Simulation summary

Experiment gives Co3B (Pnma) an ordered moment of 1.116 μB (for Co, saturation magnetization) and a saturation moment per atom of 0.84 μB (printed per 3d atom). Calculations on Co3B in Pnma with DFT (r2SCAN) yield a largest atomic moment of 1.52 μB, a magnetisation of 1.34 T and a size of the spin polarisation at Fermi level of 62 %.

Calculations on WSi12P6 in R-3 with DFT (r2SCAN) yield a largest atomic moment of 0.36 μB, a magnetisation of 0.01 T, a size of the spin polarisation at Fermi level of 38 % and a lead of parallel spins over the best other order of 5 meV per magnetic atom.

With DFT (r2SCAN), we obtain for cubic Ca₃LaIr in Pm-3m (remark: the magnetic order is undecided) a largest atomic moment of 0.05 μB, a magnetisation of 0.01 T, a size of the spin polarisation at Fermi level of 8 % and a lead of parallel spins over the best other order of 0.0 meV per magnetic atom.

With r2SCAN+U, we obtain for orthorhombic La₂Cu₂O₅ in Pna2₁ (remark: the magnetic order is undecided) a largest atomic moment of 0.65 μB, a magnetisation of 0.17 T and a lead of parallel spins over the best other order of 0.0 meV per magnetic atom.

Calculations on Ni(NO3)2 in P21/c with r2SCAN+U yield a largest atomic moment of 1.71 μB, a magnetisation of 0.00 T and a lead of parallel spins over the best other order of -1 meV per magnetic atom.

With r2SCAN+U+rVV10, we obtain for monoclinic WSCl₂ in C2/m a largest atomic moment of 1.79 μB, a magnetisation of 0.00 T and a lead of parallel spins over the best other order of -327 meV per magnetic atom.

With r2SCAN+U, we obtain for rhombohedral Zn₇NiO₈ in R3m a largest atomic moment of 1.66 μB, a magnetisation of 0.00 T and a lead of parallel spins over the best other order of -1 meV per magnetic atom.

With DFT (r2SCAN), we obtain for trigonal CrUTiO₆ in P312 a largest atomic moment of 2.32 μB, a magnetisation of 0.45 T and a lead of parallel spins over the best other order of 13 meV per magnetic atom.

Calculations on Co4Ni4Pd in I4/mmm with DFT (r2SCAN) yield a largest atomic moment of 2.02 μB, a magnetisation of 1.24 T, a size of the spin polarisation at Fermi level of 68 % and a lead of parallel spins over the best other order of 59 meV per magnetic atom.

Calculations on cubic Sc₆Fe₁₇Ga₆Sb in Fm-3m with DFT (r2SCAN) yield a largest atomic moment of 2.87 μB, a magnetisation of 1.13 T, a size of the spin polarisation at Fermi level of 20 % and a lead of parallel spins over the best other order of 22 meV per magnetic atom.

Calculations on Ni5PdSb2 in I-4m2 with DFT (r2SCAN) yield a largest atomic moment of 0.31 μB, a magnetisation of 0.00 T and a size of the spin polarisation at Fermi level of 4 %.

In experiments on Sr4Fe4O11 (Cmmm), the ordered moment is 3.55 μB (orthorhombic oxygen-vacancy-ordered perovskite, powder, for Fe, neutron diffraction). With r2SCAN+U, we obtain for orthorhombic Sr₄Fe₄O₁₁ in Cmmm a largest atomic moment of 3.84 μB, a magnetisation of 0.00 T and a lead of parallel spins over the best other order of -119 meV per magnetic atom.